- LiMgO [P$\bar{3}$m1]: DFT (r2SCAN) atomic volume 14.1 A^3/atom
- Li$_3$Mn$_3$Sn$_2$ [Cmmm]: DFT (r2SCAN) atomic volume 17.1 A^3/atom
- Mg$_3$Al$_3$N$_5$ [R3m]: hybrid DFT (HSE06) atomic volume 11.1 A^3/atom
- Bi7Te [P-3m1]: r²SCAN+rVV10 atomic volume 35.3 A^3/atom
- spinel CdAl$_2$S$_4$: r²SCAN+rVV10 atomic volume 19.3 A^3/atom; vs measured: CdAl2S4 (I-4): volume 22.82 Å³/atom (diffraction)
- Sc4O3N [Pm-3m]: DFT (r2SCAN) atomic volume 11.1 A^3/atom
- Re$_7$Ir [P6$_3$/mmc]: DFT (r2SCAN) atomic volume 14.6 A^3/atom
- SrMg$_2$Ga$_2$N$_4$ [P4/m]: r²SCANh atomic volume 12.7 A^3/atom
- BaPd$_3$Sb$_4$ [Cmcm]: DFT (r2SCAN) atomic volume 26.0 A^3/atom
- Pd$_3$CuZn$_5$ [C2/m]: DFT (r2SCAN) atomic volume 13.7 A^3/atom
- AgAu$_3$Si$_4$P$_4$ [P6$_3$mc]: DFT (r2SCAN) atomic volume 20.4 A^3/atom
- Cs$_2$MgTiMo$_4$O$_{16}$ [P$\bar{1}$]: DFT (r2SCAN) atomic volume 18.8 A^3/atom
- CuTiO$_3$ [P2$_1$/c]: r²SCAN+U atomic volume 10.2 A^3/atom
- ZrAu3 [Pmmn]: r²SCAN+rVV10 atomic volume 18.0 A^3/atom
- TiV$_2$C$_3$ [P2$_1$/m]: DFT (PBEsol) atomic volume 9.1 A^3/atom
- CsCdAs [P63/mmc]: r²SCAN+rVV10 atomic volume 34.3 A^3/atom
- Y3Ni4Be2B6 [Pmmm]: DFT (r2SCAN) atomic volume 10.9 A^3/atom
- Ga$_{19}$P$_7$Se$_{13}$ [Cm]: r²SCAN+rVV10 atomic volume 22.9 A^3/atom
- Hf2O(SO4)3 [R-3c]: DFT (r2SCAN) atomic volume 13.2 A^3/atom
- BeAlBS4 [I-4]: DFT (r2SCAN) atomic volume 16.9 A^3/atom
- Mg$_2$Mn$_3$O$_8$ [C2/m]: DFT (r2SCAN) atomic volume 10.0 A^3/atom
- PtAu3H [R3m]: DFT (r2SCAN) atomic volume 14.6 A^3/atom
- NaCaIn2S4 [Imma]: DFT (r2SCAN) atomic volume 22.2 A^3/atom
- CdNiO$_3$ [R$\bar{3}$]: r²SCAN+U+rVV10 atomic volume 10.8 A^3/atom